Computed values

ZrVRu2 in No. 225 was studied in r2SCAN, where its volume equals 15 Å³ per atom.
In the lab, NaSnAs (P63mc) shows a smallest direct gap of 0.76 eV (powder, diffuse reflectance). Within MS2, NaSnAs in No. 160 is found to have a theoretical smallest direct gap of 1.110 eV.
Within SevenNet-l3i5 (machine-learned potential), TaNb2Ti2N5 in No. 156 is found to have a lowest optical phonon at the zone centre (negative if imaginary) of 68.57 cm⁻¹.
CaGaInS4 in No. 125 was studied in r2SCAN (remark: without LO-TO splitting), where its highest zone-center phonon frequency equals 387 cm⁻¹.
LaAg2Al2 in No. 139 (3 GPa) was studied in PET-OMAD-S (machine-learned potential) (remark: doubtful: it relaxed to a cell whose proportions differ from the given one's by over 8%), where its volume equals 20 Å³ per atom.
Within PBEsol, Ba3Sc4O9 in R3 (on the lattice of Ba3Lu4O9) is found to have a lowest optical phonon at the zone centre (negative if imaginary) of 31.13 cm⁻¹, a mean electronic relative permittivity of 4.656, a long-wavelength refractive index (mean over directions) of 2.158 and a birefringence (extraordinary less ordinary index) of 0.062.
Nb3Pd in No. 223 was studied in PBEsol, where its volume equals 17 Å³ per atom.
Within r2SCAN, Rb2CdO2 in No. 139 is found to have a lowest optical phonon at the zone centre (negative if imaginary) of 57.26 cm⁻¹, a mean lattice thermal conductivity at 300 K of 2.281 W/(m K), a lattice thermal conductivity across the c axis at 300 K of 1.780 W/(m K), a lattice thermal conductivity along the c axis at 300 K of 3.284 W/(m K) and a mean lattice thermal conductivity at 300 K with a single isotope of each element of 2.298 W/(m K).